| Crystal | Space group | System | observed | Theory | Result |
|---|---|---|---|---|---|
| Ni2InSb | Pmn21 | (100) surface, 7.6 Å film | - | PBE | surface energy 1.02 J/m2 |
| orthorhombic nickel monosilicide (001) surface | Pnma | 11.3 Å film | bulk NiSi (Pnma): band gap 0 eV (a metal, no gap) | r2SCAN+rVV10 | calculated band gap 0.00 eV |